compound & symmetry & system & method & remark & result & expt. \\
\hline
CaIrO3 & P6322 & at 6 GPa & r2SCAN+SOC & - & volume 13 Å³ per atom & CaIrO3 (Cmcm) at ambient pressure: volume = 11.34 Å³/atom (diffraction) \\
Mo3Se2S2Te2 & Cm & at 1.5 GPa & r2SCAN+rVV10 & - & volume 21 Å³ per atom & - \\
monoclinic Pb2SbSeTe2 & No. 6 & - & r2SCAN+rVV10 & - & density ρ 7.356 g/cm³; mean nearest-neighbour distance 2.871 Å; lattice constant a 9.407 Å; b lattice parameter 4.073 Å; unit-cell parameter c 10.37 Å; conventional unit cell angle β 98.41 degrees & - \\
orthorhombic GeLu & No. 63 & cell parameters taken from YGe & r²SCAN & - & theoretical electronic band gap 0.0 eV & - \\
triclinic C8H6F3NO & No. 2 & at 3 GPa & HSE06+D3(BJ) & - & theoretical smallest direct gap 4.237 eV & - \\
tetragonal AgAs2In3Te2 & No. 115 & +2.25% [001]/[100] shear strain & r²SCAN & - & mean nearest-neighbour distance 2.700 Å; shortest Te–neighbor distance in the first coordination shell 2.766 Å; maximum distance from Te to its first-shell neighbors 2.820 Å & - \\
monoclinic MoNbSe6W & No. 8 & - & r²SCAN & - & electronic density of states near the Fermi level (within about 0.2 eV) 0.392 states/eV per atom & - \\
CaLi4P2 & R-3m & - & PBEsol & - & E_f -0.9 eV/atom & - \\
C10H22Cl4Se2Sn & C2/c & - & TM & - & electron effective mass m* 7.21 m0 & - \\
Pb4SSeTe2 & C2 & - & TPSS & doubtful: it includes the strain energy of another functional's geometry & ΔE vs. Pmmm order -23.55 meV per atom & - \\
trigonal Co3Pt2Si4 & No. 156 & - & PET-OMat-S (machine-learned potential) & without LO-TO splitting & highest phonon wavenumber at q = 0 (without LO–TO splitting) 379 cm^-1 & - \\
orthorhombic C2CuK2O6 & No. 43 & at 3 GPa & HSE06 & doubtful: the result may have an error that comes from the set-up or the analysis & m_h* (harmonic average over directions) 4.002 m0 & - \\
triclinic C6H14N4O4S2 & No. 2 & at 0.5 GPa & r2SCAN+D3(BJ) & - & volume 10 Å³ per atom & C6H14N4O4S2 (P-1) at ambient pressure: volume = 10.85 Å³/atom (300 K, diffraction) \\
hcp Ta & - & - & LAK & doubtful: it includes the strain energy of another functional's geometry & structural energy difference relative to the Cccm form 220.9 meV per atom & - \\
triclinic Au2CdSeSiTe3 & No. 1 & - & r²SCAN & - & E_f -0.2 eV/atom & - \\
cubic Ca6HfS8 & No. 225 & +3% strain applied along the [111] axis & HSE06 & - & theoretical smallest direct gap 3.250 eV; m_h* (harmonic average over directions) 0.660 m0; strain energy E_s 5.105 meV per atom; uniaxial normal stress (compression negative) 2.388 GPa & - \\
rhombohedral AuBa2BrS2 & No. 166 & - & HSE06 & - & theoretical smallest direct gap 3.884 eV; m_h* (harmonic average over directions) 3.098 m0 & - \\
hexagonal Ba2BiLi2Sb & No. 187 & - & HSE06 & - & electron effective mass m* 0.34 m0 & - \\
trigonal NaO9Pb3Ta2 & No. 164 & - & PBEsol & without LO-TO splitting & highest phonon wavenumber at q = 0 (without LO–TO splitting) 833 cm^-1 & - \\
trigonal Co3Mn8Nb & No. 156 & - & SevenNet-l3i5 (machine-learned potential) & - & E_f 0.0 eV/atom & - \\
VTe2 & R3m & at 0.5 GPa & r2SCAN+D3(BJ) & - & volume 25 Å³ per atom & VTe2 (C2/m) at ambient pressure: volume = 24.47 Å³/atom (diffraction) \\
Ir8Co & I4/mmm & - & r²SCAN & - & lattice constant a 8.076 Å; unit-cell parameter c 3.810 Å; density ρ 21.34 g/cm³; mean nearest-neighbour distance 2.676 Å & - \\
hexagonal AsHgSr & No. 187 & - & PBEsol & - & E_f -0.6 eV/atom & - \\
monoclinic As2Ga3N2Sb & No. 8 & at 3 GPa & r²SCAN & - & lattice constant a 12.87 Å; b lattice parameter 4.002 Å; unit-cell parameter c 6.108 Å; density ρ 5.962 g/cm³; mean nearest-neighbour distance 2.127 Å; mean distance between the antimony site and the 2 closest atoms 2.162 Å & - \\
K4Au2PBi & Amm2 & - & HSE06 & - & volume 33 Å³ per atom & - \\
monoclinic CuS3TiTl & No. 11 & - & HSE06 & - & theoretical electronic band gap 1.2 eV & - \\
Ti4C2AsSe & P-6m2 & - & HSE06 & - & electronic density of states near the Fermi level (within about 0.2 eV) 0.295 states/eV per atom & - \\
triclinic C14H14B2N2O12Pt & No. 2 & at 1.5 GPa & rVV10 & without LO-TO splitting & highest phonon wavenumber at q = 0 (without LO–TO splitting) 3423 cm^-1 & - \\
rhombohedral LiSe2Yb & No. 166 & cell parameters taken from LiYbS2 & HSE06 & - & electron effective mass m* 0.33 m0 & - \\
tetragonal AuCuIn8Ni2 & No. 89 & +1.5% [001]/[110] shear strain & PET-MAD-S 1.6 (machine-learned potential) & - & strain energy E_s 0.164 meV per atom; tangential stress 0.165 GPa & - \\
rhombohedral CPb2Si7 & No. 160 & - & TASK & - & electronic density of states near the Fermi level (within about 0.2 eV) 0.121 states/eV per atom & - \\
tetragonal Sb2SnZn & No. 122 & biaxially strained by -2% in the (110) plane & HSEsol+SOC & - & volume 30 Å³ per atom & - \\